First-principles data

[PBEsol] rhombohedral Li2TaNbO6 (R3), substitutional Mg impurity at the Li site (Mg_Li) (site 2 of 2), 1 in every 8 substituted: computed widest gap near the Fermi level = 3.294 eV, computed gap between filled and empty levels = 0.000 eV
[HSEsol] tetragonal cadmium indium oxide (CdIn2O4) (I4_1/amd): computed widest gap near the Fermi level = 2.426 eV, computed gap between filled and empty levels = 2.426 eV
[LAK] rock-salt silver(I) chloride, neutral vacancy on the Ag sublattice (V_Ag), 32 atoms/cell: computed widest gap near the Fermi level = 1.990 eV, computed gap between filled and empty levels = 0.000 eV [lab value: undoped AgCl (Fm-3m): band gap 3.25 eV]
[PW91] hexagonal Ge3Si3N8 (P-6): computed widest gap near the Fermi level = 3.283 eV, computed gap between filled and empty levels = 3.283 eV
[PBEsol] anatase-type zirconium oxide, substitutional N impurity at the O site (N_O), 1 in every 20 substituted: computed widest gap near the Fermi level = 2.474 eV, computed gap between filled and empty levels = 0.624 eV [lab value: undoped ZrO2 (P21/c): band gap 5.3 eV]
[PBEsol] GaAl2N3 (P3m1), neutral N vacancy (site 3 of 6), 48-atom cell (remark: doubtful: the moment doesn't fit the electron count, so bands are partly filled on this k-mesh): computed widest gap near the Fermi level = 2.377 eV, computed gap between filled and empty levels = 0.000 eV [lab value: GaAl2N3 (alloy, P63mc): band gap 4.87 eV (film, optical transmittance and reflectance)]
[mBJ] tetragonal Ge2SiN4 (I-42d), substitutional Sb impurity at the Ge site (Sb_Ge), 1 in every 8 substituted: computed widest gap near the Fermi level = 2.232 eV, computed gap between filled and empty levels = 0.000 eV
[HSE06] trigonal Ga3AlP3As (P3m1), neutral vacancy on the Al sublattice (V_Al), 32 atoms/cell (remark: doubtful: the moment doesn't fit the electron count, so bands are partly filled on this k-mesh): computed widest gap near the Fermi level = 1.494 eV, computed gap between filled and empty levels = 0.000 eV, net spin moment of the cell = 0.511 μB, largest spin moment on one atom = 0.052 μB
[r2SCAN] alpha-germanium(IV) nitride, substitutional In impurity at the Ge site (In_Ge) (site 2 of 2), 1 in every 12 substituted: computed widest gap near the Fermi level = 2.439 eV, computed gap between filled and empty levels = 0.000 eV
[HSE06@PBE] rhombohedral Al5BN6 (R3), substitutional In impurity at the Al site (In_Al) (site 3 of 3), 1 in every 20 substituted: computed widest gap near the Fermi level = 5.199 eV, computed gap between filled and empty levels = 5.199 eV
[r2SCAN] trigonal Mo4S3Se5 (P3m1): computed widest gap near the Fermi level = 0.284 eV, computed gap between filled and empty levels = 0.284 eV
[r2SCAN0] trigonal In2AlP2As (P3m1), neutral vacancy on the In sublattice (V_In) (next to 1 As and 3 P), 24 atoms/cell (remark: doubtful): computed widest gap near the Fermi level = 1.110 eV, net spin moment of the cell = 1 μB, largest spin moment on one atom = 0.168 μB
[PBE0@PBE] TlBiS2 (R-3m), neutral S vacancy, 28-atom cell: computed widest gap near the Fermi level = 1.645 eV, computed gap between filled and empty levels = 1.645 eV [lab value: undoped TlBiS2 (R-3m): band gap 0.4 eV]
[WC] HfSiC2 (R3m), neutral H interstitial, 28-atom cell: computed widest gap near the Fermi level = 1.184 eV, computed gap between filled and empty levels = 0.000 eV
[HSE06] Na3VO4 (I-42m), under +2.4% of biaxial strain in the (001) plane: computed widest gap near the Fermi level = 5.476 eV, computed gap between filled and empty levels = 5.476 eV
[WC] w-aluminium nitride: computed widest gap near the Fermi level = 4.186 eV, computed gap between filled and empty levels = 4.186 eV [lab value: band gap 6.02 eV (wurtzite, 298 K)]